Simulation summary

[HSE06] Y2Co2RhSi [C2/m, monoclinic]: heat of formation = -0.5 eV atom⁻¹
[DD-r2SCANH] GaSeI [C2/m, monoclinic]: calculated VBM–CBM gap = 2.7 eV
[DSH+SOC] Rb3NaAuICl2 [Pm, monoclinic], shear strain of +2.25% between the [100] and [010] directions: calculated minimum direct energy gap = 4.798 eV
[HSE06] Ba2SSe [R-3m]: calculated VBM–CBM gap = 2.9 eV
[r2SCAN] Ta3W2 [I4/mmm, tetragonal]: heat of formation = -0.1 eV atom⁻¹
[mBEEF] TiTe2S [P2_1/m, monoclinic]: density of states within about 0.2 eV of the Fermi energy = 0.247 states/eV per atom
[r2SCAN] Nb5Mo3 [P4/mmm, tetragonal], +1% (100) biaxial strain: calculated VBM–CBM gap = 0.0 eV
[GFN1-xTB (tight binding)] Si5Ge3 [Cm]: maximum zone-centre phonon frequency ω_max of the modelled cell = 436.0 cm⁻¹, alloy formation energy referenced to the P63/mmc phases of silicon and germanium = -65.73 meV per atom
[LDA] Sr4SnPbO8 [C2/m, monoclinic] (remark: doubtful: it includes the strain energy of another functional's geometry): heat of formation = -2.6 eV atom⁻¹
[PBEsol] BaZrO3 (barium zirconate) [P6_3/mmc, hexagonal]: static dielectric constant = 57 [experiment: BaZrO3 (cubic perovskite, Pm-3m): static permittivity = 43]
[vdW-DF-cx] tetragonal calcium tungstate: average volume per atom = 13 Å3/atom [experiment: volume = 13.03 Å³/atom (diffraction)]
[r2SCAN] MgY2O4 [Fd-3m, cubic]: heat of formation = -3.4 eV atom⁻¹